{"formula": "C-type Gd2O3", "xc": "RPBE", "a [Å]": 10.949, "experimental value": "a = 10.8 Å (powder XRD)"}
{"formula": "Mn5Si3-type Y5Si3", "xc": "DFT-PBEsol", "a [Å]": 8.375, "lattice constant c [Å]": 6.287, "experimental value": "a = 8.429, c = 6.352 Å (Mn5Si3 type)"}
{"formula": "delafossite LaCuO2", "xc": "SCAN", "a [Å]": 3.843, "lattice constant c [Å]": 16.832, "experimental value": "a = 3.833, c = 17.092 Å (delafossite)"}
{"formula": "α-Mg3Bi2", "xc": "DFT-PBE", "a [Å]": 4.713, "lattice constant c [Å]": 7.444, "experimental value": "a = 4.675, c = 7.416 Å (La2O3 type, low-temperature alpha form)"}